DFT results

PBE0 run on BaY2ZnO5 (space group Pnma) finished: atomic volume = 13.8 Å³ per atom [measured: volume = 13.81 Å³/atom (diffraction)]
r2SCAN+rVV10 run on spinel zinc cobaltite finished: atomic volume = 9.3 Å³ per atom
r2SCAN+D4 run on disodium peroxide (space group P-62m) finished: atomic volume = 12.1 Å³ per atom [measured: volume = 12.48 Å³/atom (diffraction)]
vdW-DF2 run on cubic Laves phase YRh2 finished: atomic volume = 19.3 Å³ per atom [measured: volume = 17.29 Å³/atom (diffraction)]